Task: estimate the MACE-MPA-0 (machine-learned potential) result for Ti6ZnSn (P4/mmm) (2 + 2 superlattice).
Answer: E_f -0.19 eV/atom

Q: What does r2SCAN give for Y2AgMg (Fm-3m)?
A: The E_f is -0.18 eV/atom.

Task: estimate the SCAN result for Y2CS (R3m) (remark: doubtful: it includes the strain energy of another functional's geometry).
Answer: E_f -1.49 eV/atom

Q: What does PBEsol give for C15 ZrV2?
A: The E_f is 0.04 eV/atom.

Q: What does r2SCAN give for Ti4MoCo3 (P4/mmm) (remark: doubtful: it includes the strain energy of another functional's geometry)?
A: The E_f is -0.24 eV/atom.

Task: estimate the r2SCAN-L result for YLu (P-6m2) (3/3 SL) (remark: doubtful: it includes the strain energy of another functional's geometry).
Answer: E_f 0.01 eV/atom

Task: estimate the PBEsol result for V2Ru3Ge2 (R3m).
Answer: E_f -0.35 eV/atom

Q: What does PBEsol give for HfZrTiRuN4 (P2/m) (1/1 SL)?
A: The E_f is -1.31 eV/atom.

Q: What does PET-OMat-S (machine-learned potential) give for Ni3Bi (Pm-3m)?
A: The E_f is 0.17 eV/atom.

Task: estimate the LDA result for Hf2Zr2RuRh3 (Cm) (2 + 2 superlattice) (remark: doubtful: it includes the strain energy of another functional's geometry).
Answer: E_f -0.80 eV/atom

Task: estimate the LAK result for Ir2GaGe (Pmc21) (1/1 SL) (remark: doubtful: it includes the strain energy of another functional's geometry).
Answer: E_f -0.36 eV/atom

Task: estimate the PET-OMat-S (machine-learned potential) result for MgZnSi (Pmmn) (2 + 2 superlattice).
Answer: E_f 0.00 eV/atom

Task: estimate the SevenNet-0 (machine-learned potential) result for K2Ga2O2TeS (Pmm2) (2/2 SL).
Answer: E_f -1.16 eV/atom

Task: estimate the vdW-DF-cx result for Nb2Cd3Ir3 (R-3m) (1/1 SL).
Answer: E_f 0.06 eV/atom

Task: estimate the rMS-RPBEl result for NbVC2 (Pmmm) (3/3 SL).
Answer: E_f -0.48 eV/atom

Task: estimate the MACE-MPA-0 (machine-learned potential) result for TiTaMoCo (Imm2).
Answer: E_f -0.09 eV/atom

Q: What does HSE06 give for Pd4Ag2ZnHg (Pmma) (2/2 SL)?
A: The E_f is -0.37 eV/atom.

Q: What does PBEsol give for Zr2V3W (R-3m)?
A: The E_f is -0.03 eV/atom.

Task: estimate the PET-MAD-S 1.6 (machine-learned potential) result for a two-dimensional (2D) nanosheet of CdBr2 (remark: doubtful: it includes the strain energy of another functional's geometry).
Answer: E_f -1.16 eV/atom

Q: What does PBEsol give for Co2AlSi2 (P-3m1)?
A: The E_f is -0.62 eV/atom.

Q: What does PET-MAD-S 1.6 (machine-learned potential) give for Ba2HgSn (P4/mmm)?
A: The E_f is -0.73 eV/atom.

Q: What does PBEsol give for ZrCr2Se (Cmcm) (remark: not the ground state; doubtful)?
A: The E_f is -0.18 eV/atom.

Task: estimate the rSCAN result for Ti3Ge (Pm-3n) (remark: doubtful: it includes the strain energy of another functional's geometry).
Answer: E_f -0.44 eV/atom

Task: estimate the SevenNet-l3i5 (machine-learned potential) result for ZrNi2Si2 (I4/mmm).
Answer: E_f -0.83 eV/atom

Q: What does PET-OMat-S (machine-learned potential) give for Ti2Pd2SiGe (P21/m) (2/2 SL)?
A: The E_f is -0.77 eV/atom.

Q: What does PET-MAD-S 1.6 (machine-learned potential) give for Sn2Ge2SPoTe2 (Fmm2) (1 + 1 superlattice)?
A: The E_f is -0.12 eV/atom.

Task: estimate the PBEsol result for HfZrB4 (P6/mmm) (1 + 1 superlattice).
Answer: E_f -1.08 eV/atom

Q: What does r2SCAN+rVV10 give for TiS2 (P63/mmc) (remark: doubtful: it includes the strain energy of another functional's geometry)?
A: The E_f is -1.40 eV/atom.
Measurements on TiS2 (P-3m1) find a formation enthalpy of -407 kJ/mol, or -1.406 eV/atom (powder, thermochemical tables of Kubaschewski et al.).

Task: estimate the r2SCAN result for SrNiPtGe (P2/c) (2/2 SL).
Answer: E_f -0.61 eV/atom

Task: estimate the SCAN+rVV10 result for Ag2AlInSe4 (Pm) (1/1 SL) (remark: doubtful: it includes the strain energy of another functional's geometry).
Answer: E_f -0.47 eV/atom

Q: What does mBEEF give for TiV2Mo (Immm) (remark: doubtful: it includes the strain energy of another functional's geometry)?
A: The E_f is -0.04 eV/atom.

Task: estimate the MACE-MPA-0 (machine-learned potential) result for Hf4Cr2ZnCd (Pmmm) (1/1 SL).
Answer: E_f -0.02 eV/atom